Computed values

Task: estimate the r2SCAN result for Ta$_{2}$NbIn (space group P4/mmm, No. 123).
Answer: volume per atom 19 Å^3/atom

Q: What does r2SCAN give for K2BiPuO6 (space group Fm-3m)?
A: The volume per atom is 16 Å^3/atom.

Task: estimate the r2SCAN result for ordered Sr$_{0.8}$Ca$_{0.2}$ (space group R-3m, No. 166).
Answer: volume per atom 54 Å^3/atom

Task: estimate the r2SCAN+U result for MgZn2Ti3O8 (space group C2/m).
Answer: volume per atom 11 Å^3/atom

Task: estimate the r2SCAN+U result for HgCoPu$_{2}$O$_{8}$ (space group Cmmm, No. 65).
Answer: volume per atom 13 Å^3/atom

Task: estimate the r2SCAN+rVV10 result for MgCrO$_{4}$·5H$_{2}$O (space group P-1, No. 2).
Answer: volume per atom 9 Å^3/atom
Experimentally, it has a volume of 9.14 Å³/atom (296 K, diffraction).

Task: estimate the r2SCAN result for CuInAl4Se8 (space group C2).
Answer: volume per atom 25 Å^3/atom

Task: estimate the r2SCAN result for La$_{4}$Al$_{3}$Si (space group Pmm2, No. 25).
Answer: volume per atom 29 Å^3/atom

Task: estimate the r2SCAN result for ScNiZn$_{2}$ (space group Cmcm, No. 63).
Answer: volume per atom 15 Å^3/atom

Task: estimate the r2SCAN result for Ni$_{2}$IrAu (space group P4/mmm, No. 123).
Answer: volume per atom 13 Å^3/atom

Task: estimate the r2SCAN result for Sc$_{6}$As$_{2}$Te$_{3}$Se (space group C2/m, No. 12).
Answer: volume per atom 23 Å^3/atom

Q: What does r2SCAN+rVV10 give for CuSn$_{3}$As$_{4}$ (space group Pmn2$_{1}$, No. 31)?
A: The volume per atom is 26 Å^3/atom.

Task: estimate the r2SCAN result for BaCu$_{2}$Ga$_{2}$ (space group C2/c, No. 15).
Answer: volume per atom 22 Å^3/atom

Q: What does r2SCAN+U give for K$_{2}$CuCoCl$_{6}$ (space group P-1, No. 2)?
A: The volume per atom is 23 Å^3/atom.

Q: What does r2SCAN give for FeIr$_{2}$Al$_{4}$ (space group R-3m, No. 166)?
A: The volume per atom is 15 Å^3/atom.

Task: estimate the r2SCAN result for ScHfTi (space group Cmcm, No. 63).
Answer: volume per atom 21 Å^3/atom